DFT results

With revPBE, we obtain for BaTiO3 (Amm2) (+1.2% biaxial strain in the (100) plane) a lowest ω_opt(Γ) (< 0 if imaginary) of 126.4 cm^-1.
With r²SCAN, we obtain for trigonal MgZnO2 (P3m1) ((0001)-plane biaxial strain: +2%) a calculated minimum direct band gap of 2.220 eV. When MgZnO2 (alloy, P63mc) is measured, the band gap is 4.5 eV (film).
With PBE+U, we obtain for monoclinic LiNiAs2O7 (P21) an atomic volume of 13.0 Å^3/atom.
Calculations on rutile TiO2 (under uniaxial strain of +2.4% in the [001] direction, other dimensions fixed) with GW (G0W0@PBE) yield a calculated E_gap of 2.89 eV. Measurements on unstrained TiO2 (rutile, P42/mnm) find a band gap of 3.0 eV (direct).